At the GGA-PBEsol level, ZrNb3C4 [Pm-3m] shows a mean atomic volume of 11.4 Å^3/atom.
According to PBE+D3, CaCdC2O6 [R-3] has a mean atomic volume of 12.1 Å^3/atom.
At the GGA-PBEsol level, antifluorite dilithium sulfide [Fm-3m] (under uniaxial strain of -2% in the [111] direction) (remark: doubtful) shows a mean atomic volume of 14.9 Å^3/atom. In the lab, unstrained Li2S (Fm-3m) shows a volume of 15.62 Å³/atom (diffraction).
According to GFN1-xTB (tight binding), GaAlAs2 [P3m1] has a mean atomic volume of 22.8 Å^3/atom.